With M08-HX, we obtain for ordered RbTe0.75Se0.25 (space group No. 6) (biaxially strained by +3% in the (001) plane) a theoretical lowest direct band-gap energy E_dir of 4.037 eV.

With DFT (PBEsol), we obtain for HfZrInAl (space group No. 99) a N(E) within ~0.2 eV of EF of 0.723 states/eV per atom and a mean carrier speed at the Fermi energy of 3.977 10⁵ m/s.

Calculations on B2 CoGa (+2.4% [001] uniaxial strain) with r2SCAN meta-GGA yield an average volume per atom of 12 Å3/atom. When unstrained CoGa (Pm-3m) is measured, the volume is 11.98 Å³/atom (diffraction).

Calculations on Cd3Mg2S4Se (space group No. 44) with PET-MAD-S 1.6 (machine-learned potential) yield a heat of formation of -1.1 eV per atom.